r²SCAN predicts that MgCoGe (Pnma) has a Fermi-level DOS projected onto Co 3d orbitals (per eV per Co atom) of 0.70, a Fermi-level DOS projected onto Ge 4s orbitals (per eV per Ge atom) of 0.023 and a Fermi-level DOS projected onto Ge 4p orbitals (per eV per Ge atom) of 0.26.
r²SCAN gives Zr3IrAu2Zn3 (P-62m) a density of states at the Fermi level of 0.51 per eV per atom.
r2SCAN+rVV10 gives Au2SnF8 (P-1) a calculated spin-orbit-corrected direct band-gap energy of 1.84 eV.
r²SCAN predicts that Ca2Cu4Al5 (Fmmm) has a mean Bader atomic volume of calcium of 14.1 Å³, a mean Bader atomic volume of copper of 23.7 Å³ and a mean Bader atomic volume of aluminum of 14.5 Å³.
r2SCAN+U predicts that NiV2O6 (P-31m) has a mean atomic volume of 9.8 Å^3/atom. As measured, NiV2O6 (P-1) has a volume of 10.88 Å³/atom (diffraction).
r²SCAN predicts that HfAuIn (I4/mmm) has a DOS at the Fermi level (SOC included) of 0.24 per eV per atom.
r²SCAN gives Ta2Pd8Ga (Immm) an ε″ (interband, 0.5 eV) of 33, an ε″ (interband, 0.75 eV) of 26, an ε″ (interband, 1 eV) of 27, an ε″ (interband, 1.25 eV) of 29, an ε″ (interband, 1.5 eV) of 25 and an ε″ (interband, 2 eV) of 30.
r2SCAN+U predicts that AcMn3Cr4O12 (Im-3) has a bulk modulus B0 of 213 GPa.